Computed values

NiCuSn2 [P-6m2] was studied in DFT (PBE), where its formation energy equals -0.14 eV per atom.
VB2 [P63/mmc] was studied in SevenNet-0 (machine-learned potential), where its formation energy equals -0.66 eV per atom. In the lab, VB2 (hexagonal, P6/mmm) shows a formation enthalpy of -203.9 kJ/mol.
A sheet of CoNiBr4 (+0.75% biaxial strain in its plane) was studied in WC, where its magnetic moment equals 0.83 μB per atom.
Within DFT (PBEsol), ZrTiO4 [I-4m2] (-0.5% uniaxial strain along [110]) (remark: without LO-TO splitting) is found to have a highest zone-center phonon of 663 cm⁻¹. Measurements on unstrained ZrTiO4 (alloy, Pbcn) find a highest zone-centre phonon of 799 cm⁻¹ (Raman spectroscopy).
Within DFT (PBE), Y2Sc2GaN5 [R3m] is found to have a formation energy of -1.38 eV per atom.
Within r2SCAN meta-GGA, LuAl3C3 [P6_3/mmc] is found to have a formation energy of -0.53 eV per atom.
Within PBEsol0, ScYN2 [P4/mmm] is found to have a calculated band gap of 1.63 eV.
Within rSCAN, Ti4C3N [R-3m] (+1.5% biaxial strain parallel to (0001)) is found to have a density of states within about 0.2 eV of the Fermi level of 0.189 states/eV per atom.
B2NP [C2/m] (at a pressure of 1.5 GPa) was studied in PBE+D3(BJ), where its volume equals 11.5 Å³ per atom.
rock-salt BeSe was studied in SCAN, where its energy relative to the zinc blende structure equals 607.5 meV/atom.
SrFe2B2O7 [R32] was studied in PBE+U, where its magnetic moment equals 0.00 μB per atom.
Within LDA+SOC, Si2GeSn [R3m] is found to have a density of states within about 0.2 eV of the Fermi level of 0.074 states/eV per atom.
Ag5CuSn2 [Pmm2] (uniaxially strained by +1% along [010]) was studied in PBEsol+D3, where its density of states within about 0.2 eV of the Fermi level equals 0.277 states/eV per atom.
Within PET-MAD-S 1.6 (machine-learned potential), AlGa2N3 [Cm] is found to have a formation energy of -1.00 eV per atom.
MgZnHf2O6 [R3] (-1.6% biaxial strain parallel to (0001)) was studied in DFT (PBEsol) (remark: doubtful), where its electron effective mass equals 1.54 electron masses.
Within r2SCAN meta-GGA, HgCd3S3Te [Cm] (remark: doubtful) is found to have a hole mass (harmonic mean over directions) of 0.230 m_e.
Within PET-OMAD-S (machine-learned potential), Hg2ZnCd3SSe5 [P3m1] is found to have a bulk modulus of 53 GPa.
kappa-Fe3AlC was studied in DFT (PBEsol), where its lattice constant a equals 3.728 Å, its density equals 6.617 g/cm³ and its mean distance to the nearest neighbour equals 2.019 Å. When Fe3AlC (Pm-3m) is measured, a = 3.758 Å (CaTiO3 type).
Within DFT (PBEsol), LiIrAu [Imma] (-1.2% uniaxial strain along [100]) (remark: doubtful) is found to have an energy relative to the unstrained cell of 2.083 meV/atom.
Within DFT (PBEsol), IrAl5 [R-3c] (-1.6% biaxial strain in the (0001) plane) is found to have a volume of 14.7 Å³ per atom.
Within DFT (PBEsol), a sheet of TiSnS2Se2 is found to have a work function of 5.90 eV.
WC-type NbN [P-6m2] (+1.2% biaxial strain in the (10-10) plane) was studied in PET-OMat-S (machine-learned potential), where its volume equals 11.3 Å³ per atom. Experimentally, unstrained NbN (P-6m2) has a volume of 10.44 Å³/atom (diffraction).
Pb2AlNbO6 [Pmm2] was studied in DFT-LDA, where its volume equals 11.9 Å³ per atom.
Pb2HfRuO6 [Fm-3m] was studied in DFT (PBE), where its volume equals 13.3 Å³ per atom.
SrGeMoO6 [P312] (-2.25% equibiaxial strain in (11-20), other strain components zero) was studied in HSE06@PBE, where its calculated band gap equals 3.75 eV.
HfZrN2 [P4/mmm] was studied in AM05, where its volume equals 11.5 Å³ per atom.
Within AM05, Zr3Mo3CN5 [P3m1] (remark: doubtful: it includes the strain energy of another functional's geometry) is found to have a formation energy of -1.09 eV per atom.
LiCuO2 [C2/m] (at 10 GPa) was studied in r²SCAN+rVV10, where its volume equals 8.3 Å³ per atom.
Within MACE-MPA-0+D3(BJ) (machine-learned potential), GaLuO3 [R32] is found to have a lowest optical phonon at the zone centre (negative if imaginary) of 123.7 cm⁻¹.
Within r2SCAN meta-GGA, BaSrTi2O6 [P4/mmm] (+1.2% uniaxial strain along [100]) is found to have a calculated band gap of 2.16 eV. Experimentally, BaSrTi2O6 (alloy, Pm-3m) has a band gap of 3.46 eV (film, optical absorption edge).
Within PW91, PbSnTe2 [P4/mmm] is found to have a volume of 34.2 Å³ per atom.
Ca3NP [Pm-3m] was studied in SevenNet-0 (machine-learned potential), where its lowest optical phonon at the zone centre (negative if imaginary) equals 105.5 cm⁻¹.